PbGe3 (I-42d)
functional: DFT-r2SCAN
formation energy per atom: 0.1 eV/atom

NaMgP (P4/nmm)
functional: RPA@r2SCAN
formation energy per atom: -0.8 eV/atom

Pb3CdSe3Te (R3m)
functional: optB88-vdW
remark: without LO-TO splitting
highest optical phonon frequency at Γ: 141 1/cm

Sr2LaCu (P4mm)
functional: DFT (LDA)
remark: doubtful
mean Fermi velocity ⟨vF⟩: 2.193 10⁵ m/s

CsLiZnSe2 (I-4m2)
functional: r2SCAN+D3(BJ)
minimum optical phonon frequency ω_min at the Γ point (imaginary modes negative): 62.61 1/cm
average high-frequency dielectric constant: 4.761
long-wavelength index of refraction (isotropic average): 2.182
refractive index difference ne − no: -0.145

SnInPSe (P3m1)
functional: PET-OMAD-S+D3(BJ) (machine-learned potential)
G_VRH: 25.56 GPa
Young's modulus E in the Hill approximation: 64.42 GPa
C11: 91.92 GPa
C12: 26.79 GPa
C13: 27.45 GPa
C33: 61.90 GPa

Li2ThSnSe4 (P2/m), biaxially strained by -3% in the (001) plane, cell otherwise fixed
functional: DFT-r2SCAN
minimum optical phonon frequency ω_min at the Γ point (imaginary modes negative): 41.32 1/cm

Hf2SnS4Se2 (Cm)
functional: rVV10
minimum optical phonon frequency ω_min at the Γ point (imaginary modes negative): 43.28 1/cm

MgCu2SiS4 (I-42m), biaxial ε∥ = +2.25%, (001) plane
functional: r2SCAN+D3(BJ)
calculated smallest direct gap: 2.099 eV
measured: unstrained MgCu2SiS4 (Pmn21): band gap = 3.2 eV (powder, UV/Vis/NIR diffuse reflectance)

Ga3AlBP5 (R3m), -1.5% uniaxial strain along [11-20]
functional: r2SCANh
cell volume per atom: 18 Å^3/atom

Ti4PtCu (P4/mmm)
functional: PET-OMat-S (machine-learned potential)
minimum optical phonon frequency ω_min at the Γ point (imaginary modes negative): 93.84 1/cm

Zr2Hf2CoIrSi4 (C222), constrained to the Zr2Ta2CoIrSi4 lattice
functional: DFT (LDA)
magnetic moment per atom: 0.0 μB per atom

platinum digermanide (PtGe2) (Pnnm), biaxial ε∥ = +1%, (001) plane
functional: DFT-PBEsol
remark: without LO-TO splitting
highest optical phonon frequency at Γ: 248 1/cm

BiSbAlS4Br (Cm), biaxial ε∥ = -0.8%, (001) plane
functional: HSE06+D3(BJ)
cell volume per atom: 22 Å^3/atom

BaCd2O3 (Immm)
functional: r2SCAN+rVV10
cell volume per atom: 15 Å^3/atom

Ta2Ti3C2N3 (P-6m2)
functional: DFT-r2SCAN
cell volume per atom: 11 Å^3/atom

Ti2GeO6 (P-31m)
functional: revTPSS
cell volume per atom: 10 Å^3/atom

GaAlNP (P-4m2)
functional: DFT-PBEsol
minimum optical phonon frequency ω_min at the Γ point (imaginary modes negative): 93.32 1/cm

Ti3STe5 (P3m1)
functional: r2SCAN+rVV10
C33: 33.81 GPa
C44: 12.65 GPa
Poisson's ratio νH in the Hill approximation: 0.230

Sc6Co2NiPt3 (I4mm)
functional: PET-OMat-S (machine-learned potential)
G_VRH: 37.58 GPa
Young's modulus E in the Hill approximation: 102.1 GPa
max. Γ phonon freq. (computed cell): 269.0 1/cm
mixing energy relative to Sc3CoNi2 and Sc3CoPt2 in the P4/mmm structure: -4.549 meV per atom
Poisson's ratio νH in the Hill approximation: 0.358
longitudinal acoustic velocity (polycrystalline average): 4.475 km/s

MgOCl (C2/m)
functional: r2SCAN+D3(BJ)
cell volume per atom: 15 Å^3/atom

Ag2GeTe2Se (Cmc21)
functional: r2SCAN+rVV10
cell volume per atom: 29 Å^3/atom

Ga3Al4P6As (R3m)
functional: DFT-PBEsol
remark: without LO-TO splitting
highest optical phonon frequency at Γ: 468 1/cm

Cs2PoBr5Cl (I4mm)
functional: DFT-PBEsol
average high-frequency dielectric constant: 3.899
long-wavelength index of refraction (isotropic average): 1.975
refractive index difference ne − no: -0.054

Ta3AlC2 (P63/mmc), at 8 GPa
functional: DFT-r2SCAN
cell volume per atom: 13 Å^3/atom
measured: Ta3AlC2 (P63/mmc) at ambient pressure: volume = 13.18 Å³/atom (293 K, diffraction)

Hf2Zr2SeS4Te3 (Pm)
functional: r2SCAN+D3(BJ)
remark: doubtful: the cell and its end members may not have kept one structure
mixing energy relative to Hf2Zr2S5Te3 and Hf2Zr2Se5Te3 in the Pm structure: 0.345 meV per atom

Sn2TiS2Se4 (P-3m1), -1.5% biaxial strain in the (0001) plane
functional: MACE-MPA-0+D3(BJ) (machine-learned potential)
minimum optical phonon frequency ω_min at the Γ point (imaginary modes negative): 19.33 1/cm

CuInCl4 (I-4)
functional: PET-OMAD-S (machine-learned potential)
cell volume per atom: 27 Å^3/atom

Fr2K3I2Br3 (C2/m)
functional: DD-PBE0
calculated band gap Eg: 6.3 eV

α-mercury sulfide, biaxial ε∥ = -4.5%, (10-10) plane
functional: r2SCAN+D4
calculated band gap Eg: 1.5 eV
measured: unstrained HgS (cinnabar (alpha), P3121): band gap = 2.1 eV (direct)

strontium peroxide (SrO2) (Immm)
functional: HISS
cell volume per atom: 15 Å^3/atom
measured: SrO2 (I4/mmm): volume = 13.76 Å³/atom (diffraction)

Sn3Ge3Se2Te4 (Cm), under 3 GPa pressure
functional: PBE0
calculated smallest direct gap: 0.802 eV